{"formula": "B8 MgTe", "xc": "revPBE", "static dielectric constant": 21.9, "experiment": "MgTe (β, wurtzite, P63mc): static permittivity 6.1"}
{"formula": "tetragonal YOCl", "sg": "P4/nmm", "case": "+1.5% biaxial strain in the (001) plane", "xc": "PBEsol", "static dielectric constant": 19.5}
{"formula": "Al4PAs3", "sg": "Cm", "case": "under biaxial strain of -2.25% in the (001) plane", "xc": "PBEsol", "static dielectric constant": 11.2}
{"formula": "LiNO3", "sg": "R-3c", "xc": "PBEsol", "static dielectric constant": 7.0}
{"formula": "LaCuOSe", "sg": "P4/nmm", "case": "+2% biaxial strain in the (001) plane", "xc": "PBEsol", "static dielectric constant": 22.6}
{"formula": "2H-SnS2", "sg": "P-3m1", "case": "under biaxial strain of -2.4% in the (0001) plane", "xc": "PBE+D3(BJ)", "static dielectric constant": 14.3, "experiment": "unstrained SnS2 (P-3m1): static permittivity 6.2 (along c)"}
{"formula": "AlGa3P4", "sg": "P-43m", "case": "+1.2% biaxial strain in the (001) plane", "xc": "PBEsol", "static dielectric constant": 12.3}
{"formula": "HfZrN2F2", "sg": "P-4m2", "xc": "PBEsol", "static dielectric constant": 31.5}
{"formula": "SrAgSF", "sg": "P4/nmm", "case": "[001] axis strained by -3.6%, remaining dimensions unchanged", "xc": "PBEsol", "remark": "doubtful", "static dielectric constant": 15.3}
{"formula": "SrCl2", "sg": "Pnnm", "xc": "PBEsol", "remark": "doubtful: the cell may not be fully relaxed", "static dielectric constant": 7.2, "experiment": "SrCl2 (Fm-3m): static permittivity 9.19 (298 K)"}
{"formula": "ScAlN2", "sg": "P3m1", "case": "pressure: 4 GPa", "xc": "PBE", "static dielectric constant": 11.6}
{"formula": "Mg2ZrTiS6", "sg": "R3", "xc": "PBE", "static dielectric constant": 35.9}
{"formula": "Sc3InGa2N6", "sg": "P3m1", "case": "under biaxial strain of -2.4% in the (0001) plane", "xc": "PBEsol", "static dielectric constant": 39.0}
{"formula": "B2 KBr", "xc": "LDA", "static dielectric constant": 7.3, "experiment": "KBr (phase not stated): static permittivity 4.9 (single crystal, 298 K, 1 kHz to 10 GHz)"}
{"formula": "YScGaN3", "sg": "P3m1", "xc": "PBE", "static dielectric constant": 58.0}
{"formula": "A-type Y2O3", "xc": "PBEsol", "static dielectric constant": 19.3, "experiment": "Y2O3 (Ia-3): static permittivity 15 (approximate value)"}
{"formula": "Na4Br3Cl", "sg": "Pm-3m", "case": "pressure: 1.5 GPa", "xc": "PBEsol", "static dielectric constant": 6.1}
{"formula": "rutile HfO2", "xc": "PBEsol", "static dielectric constant": 26.1, "experiment": "HfO2 (phase not stated): static permittivity 25 (bulk value)"}
{"formula": "CdGa2S4", "sg": "Fd-3m", "xc": "PBEsol", "static dielectric constant": 15.0, "experiment": "CdGa2S4 (I-4): static permittivity 12.3 (in the basal plane, 300 K)"}
{"formula": "Cs2AgSbCl6 double perovskite", "case": "under biaxial strain of +1% in the (110) plane", "xc": "PBEsol", "static dielectric constant": 13.3}
{"formula": "rhombohedral perovskite KNbO3", "xc": "PBE", "static dielectric constant": 27.6, "experiment": "KNbO3 (Amm2): static permittivity 1000 (component relevant to r42)"}
{"formula": "ferroelectric orthorhombic ZrO2", "case": "uniaxially strained by -1.6% along [001]", "xc": "PBE", "static dielectric constant": 27.6, "experiment": "unstrained ZrO2 (phase not stated): static permittivity 25 (approximate value)"}
{"formula": "α-LiAlO2", "xc": "LDA", "static dielectric constant": 10.8}
{"formula": "Y2O2Te", "sg": "I4/mmm", "case": "(001) plane strained biaxially by +2%, remaining dimensions unchanged", "xc": "PBEsol", "static dielectric constant": 30.4}
{"formula": "cubic diamond (C)", "xc": "PBE+D4", "static dielectric constant": 5.8, "experiment": "static permittivity 5.7 (cubic)"}
{"formula": "LiBiO3", "sg": "R-3", "xc": "PBEsol", "static dielectric constant": 14.1}
{"formula": "zinc-blende AlAs", "sg": "F-43m", "xc": "PBE", "static dielectric constant": 11.6, "experiment": "static permittivity 10.1 (zincblende, 300 K)"}
{"formula": "Sc2InAlO6", "sg": "R3", "case": "at 6 GPa", "xc": "r2SCAN", "static dielectric constant": 14.1}
{"formula": "InAl5P6", "sg": "P3m1", "xc": "PBEsol", "static dielectric constant": 11.0}
{"formula": "CdZn2S3", "sg": "Imm2", "case": "(100) plane strained biaxially by +1%, remaining dimensions unchanged", "xc": "PBE", "static dielectric constant": 10.1}
{"formula": "trigonal Se", "sg": "P3221", "case": "+0.8% biaxial strain in the (0001) plane", "xc": "PBE+D3(BJ)", "remark": "doubtful", "static dielectric constant": 24.1, "experiment": "unstrained Se (trigonal, P3121): static permittivity 8.5"}
{"formula": "InAlO3", "sg": "Cm", "xc": "PBE", "static dielectric constant": 16.3}